We ran DFT (r2SCAN) on NaGaSiO4 [P63] (remark: signs depend on the cell's orientation) and found that its ions' part of the Pockels coefficient (r33) is -0.62 pm/V, its ions' part of the Pockels coefficient (r13) is 0.20 pm/V, its ions' part of the Pockels coefficient (r41) is -0.11 pm/V and its ions' part of the Pockels coefficient (r51) is 0.09 pm/V.

When europium hydride bromide [P4/nmm] is calculated with DFT (r2SCAN) (remark: without LO-TO splitting), the top optical phonon is 936 cm⁻¹.

We ran r²SCAN+rVV10 on C$_7$H$_6$BFO$_3$ [P$\bar{1}$] and found that its mean phonon frequency (C) is 863 cm-1, its mean phonon frequency (H) is 1674 cm-1, its mean phonon frequency (B) is 885 cm-1, its mean phonon frequency (O) is 481 cm-1 and its mean phonon frequency (F) is 351 cm-1.

We ran r²SCAN+SOC on Ba$_2$Ag$_2$HfSe$_5$ [C2/m] (remark: The undoped crystal's own electrons and holes change the coefficient by 10 μV/K or more up to 10¹⁸ per cm³ at 600 K and up to 10¹⁹ at 900 K, and the second set's often at heavier doping and lower temperature too. Those values, of which some even have their sign reversed, hang on the gap, and on giving electrons and holes the same relaxation time. r2SCAN usually makes a gap too narrow. HSE06 gives these bands a gap of 0.85 eV) and found that its undoped Seebeck coefficient (best conducting, 300 K) is -108 μV/K, its undoped Seebeck coefficient (best conducting, 600 K) is -132 μV/K, its undoped Seebeck coefficient (best conducting, 900 K) is -152 μV/K, its undoped Seebeck coefficient (second, 300 K) is 507 μV/K, its undoped Seebeck coefficient (second, 600 K) is 350 μV/K and its undoped Seebeck coefficient (second, 900 K) is 292 μV/K.

When the Ag 3d5/2 core level of delafossite AgRhO2 [R-3m] is calculated with hybrid DFT (HSE06), the binding energy from the valence band top is 365.22 eV.

We ran DFT (r2SCAN) on palladium(II) sulfate [P4$_2$/m] (remark: without LO-TO splitting) and found that its top optical phonon is 1148 cm⁻¹.

We ran DFT (r2SCAN) on WGe2 [Pnma] and found that its compliances at 0 K (S11) is 3.65 1/TPa, its compliances at 0 K (S22) is 3.78 1/TPa, its compliances at 0 K (S33) is 2.85 1/TPa, its compliances at 0 K (S12) is -0.96 1/TPa, its compliances at 0 K (S13) is -0.61 1/TPa and its compliances at 0 K (S23) is -0.80 1/TPa.

We ran r²SCAN+rVV10 on potassium bromide [Pm$\bar{3}$m] (remark: without LO-TO splitting) and found that its top optical phonon is 103 cm⁻¹. Measurements on KBr (Fm-3m) find a highest zone-centre phonon of 115 cm⁻¹ (film, far-infrared transmission).

When barium magnesium orthosilicate [P6$_3$] is calculated with DFT (r2SCAN), the strongest infrared line is 911 cm-1, the strongest infrared line's intensity is 1104 km/mol, the total infrared intensity is 4094 km/mol and the highest polar longitudinal frequency is 997 cm-1.

We ran DFT (r2SCAN) on γ-copper(II) molybdate [P$\bar{1}$] (at 600 K) and found that its median free path (heat carriers) is 12 nm, its median speed (heat carriers) is 2.7 km/s and its median lifetime (heat carriers) is 3.6 ps.

We ran DFT (r2SCAN) on MgZn2O3 [Cc] and found that its band gap's slope at 300 K (by vibrations at a fixed lattice) is -0.47 meV/K, its band gap's zero point shift (by vibrations at a fixed lattice) is -302 meV and its band gap's shift at 300 K (by vibrations at a fixed lattice) is -379 meV.

When MgCr2SnSe6 [R3] is calculated with DFT (r2SCAN), the vibrational free energy (50 K) is 30 meV/atom, the vibrational free energy (100 K) is 26 meV/atom, the vibrational free energy (200 K) is 7 meV/atom, the vibrational free energy (298 K) is -23 meV/atom, the vibrational free energy (600 K) is -157 meV/atom and the vibrational free energy (1000 K) is -395 meV/atom.

When TaRu$_3$ [P$\bar{6}$m2] is calculated with PBEsol+SOC, the resistivity at 300 K (a) is 16 μΩ cm and the resistivity at 300 K (c) is 44 μΩ cm.

When ZrRhSb [F-43m] (at 600 K) is calculated with DFT (r2SCAN), the frequency below which heat is carried (50%) is 86 cm-1 and the frequency below which heat is carried (90%) is 160 cm-1.

We ran r²SCAN+SOC on holes in BaPtAs [P213] (remark: The undoped crystal's own electrons and holes change the coefficient by 10 μV/K or more up to 10²¹ per cm³ at 300 K, up to 10²¹ at 600 K and up to 10²¹ at 900 K, and the second set's often at heavier doping and lower temperature too. Those values, of which some even have their sign reversed, hang on the overlap, and on giving electrons and holes the same relaxation time. r2SCAN can close a real gap. HSE06 gives these bands no gap) and found that its highest power factor over relaxation time (300 K) is 3.3 ×10¹⁰ W/(m K² s), its highest power factor over relaxation time (600 K) is 2.6 ×10¹⁰ W/(m K² s) and its highest power factor over relaxation time (900 K) is 0.38 ×10¹⁰ W/(m K² s).

We ran DFT (r2SCAN) on MgBeO$_2$ [Pna2$_1$] and found that its spontaneous polarisation is 93.4 μC/cm², its switching barrier upper bound is 134 meV/atom, its polar well depth upper bound is 134 meV/atom, its ideal switching field upper bound is 39.8 MV/cm and its non-polar reference's energy above the crystal is 134 meV/atom.

When SrY$_2$Se$_4$ [Cmcm] (at 300 K) is calculated with r²SCAN+rVV10, the cubic forces at classical thermal displacements percent of harmonic is 19, the four phonon percent of heat carrying phonons scattering is 20 and the tunnelling percent of conductivity is 11.

We ran HSE06+SOC on electron carriers in scandium oxysulphide [P$\bar{3}$m1] and found that its Seebeck coefficient at 900 K (doping 1e+18 per cm³) is -662 μV/K, its Seebeck coefficient at 900 K (doping 1e+19 per cm³) is -464 μV/K, its Seebeck coefficient at 900 K (doping 1e+20 per cm³) is -270 μV/K and its Seebeck coefficient at 900 K (doping 1e+21 per cm³) is -105 μV/K.

We ran DFT (r2SCAN) on Mg$_2$ZnTeO$_6$ [R3] (at 300 K) and found that its frequency below which heat is carried (50%) is 64 cm-1 and its frequency below which heat is carried (90%) is 135 cm-1.

We ran r²SCAN+U on YCoF$_5$ [C2/c] (at 300 K) and found that its cubic forces at classical thermal displacements percent of harmonic is 21, its four phonon percent of heat carrying phonons scattering is 27 and its tunnelling percent of conductivity is 25.

We ran r²SCAN+rVV10 on MgCdTe$_2$ [Amm2] and found that its mean phonon frequency (Mg) is 224 cm-1, its mean phonon frequency (Cd) is 94 cm-1 and its mean phonon frequency (Te) is 96 cm-1.

When sodium biselenate [P2$_1$/c] is calculated with DFT (r2SCAN), the vibrational free energy (50 K) is 103 meV/atom, the vibrational free energy (100 K) is 101 meV/atom, the vibrational free energy (200 K) is 90 meV/atom, the vibrational free energy (298 K) is 73 meV/atom, the vibrational free energy (600 K) is -13 meV/atom and the vibrational free energy (1000 K) is -177 meV/atom.

We ran r²SCAN+rVV10 on disodium diselenide [P6$_3$/mmc] (at 300 K) and found that its lattice thermal conductivity within one 100 nm grain (a) is 1.2 W/(m K), its lattice thermal conductivity within one 100 nm grain (b) is 1.2 W/(m K) and its lattice thermal conductivity within one 100 nm grain (c) is 0.88 W/(m K).

When LiMn$_4$O$_8$ [P2$_1$2$_1$2$_1$] is calculated with r²SCAN+U, the isochoric specific heat at 298 K is 0.642 J/(g K).

We ran DFT (r2SCAN) on Ba$_3$TiSn$_2$O$_9$ [P$\bar{3}$m1] and found that its strongest Raman line is 485 cm-1, its strongest Raman line percent of area is 60, its strongest Raman line efficiency is 99 ×10⁻⁹ per cm per sr, its total Raman efficiency is 170 ×10⁻⁹ per cm per sr and its mean electronic permittivity is 4.68.

When WMoTe$_4$ [Cmm2] is calculated with r²SCAN+SOC (remark: The undoped crystal's own electrons and holes change the coefficient by 10 μV/K or more up to 10¹⁹ per cm³ at 900 K, and the second set's often at heavier doping and lower temperature too. Those values hang on the gap, and on giving electrons and holes the same relaxation time. r2SCAN usually makes a gap too narrow. HSE06 gives these bands a gap of 1.07 eV), the undoped Seebeck coefficient with scattering by density of states (600 K) is 190 μV/K and the undoped Seebeck coefficient with scattering by density of states (900 K) is 131 μV/K.

We ran DFT (r2SCAN) on Sr$_2$PdAuAs$_2$ [P$\bar{6}$m2] and found that its highest phonon energy is 28 meV.

When chalcopyrite silver aluminum diselenide [I$\bar{4}$2d] is calculated with hybrid DFT (HSE06), the electronic permittivity is 5.82, the refractive index is 2.41, the birefringence is 0.058, the reflectance below the gap is 0.171 and the electronic polarisability is 14.5 Å³ per formula unit. When AgAlSe2 (I-42d) is measured, the refractive index is 2.47 (chalcopyrite).

When YSbSe3 [P21/m] (at 300 K) is calculated with r²SCAN+rVV10, the median free path (heat carriers) is 42 nm, the median speed (heat carriers) is 1.8 km/s and the median lifetime (heat carriers) is 20 ps.

When La$_3$NiInS$_7$ [P6$_3$] is calculated with DFT (r2SCAN), the rms displacement at 298 K (S, c) is 0.101 Å and the rms displacement at 298 K (S, perpendicular to c) is 0.101 Å.

When rhombohedral B$_{13}$C$_2$ is calculated with DFT (r2SCAN), the rms displacement at 298 K (B, c) is 0.060 Å, the rms displacement at 298 K (B, perpendicular to c) is 0.060 Å, the rms displacement at 298 K (C, c) is 0.058 Å and the rms displacement at 298 K (C, perpendicular to c) is 0.054 Å.

When K$_6$MnTe$_4$ [P6$_3$mc] is calculated with r²SCAN+rVV10 (remark: without LO-TO splitting), the top optical phonon is 182 cm⁻¹.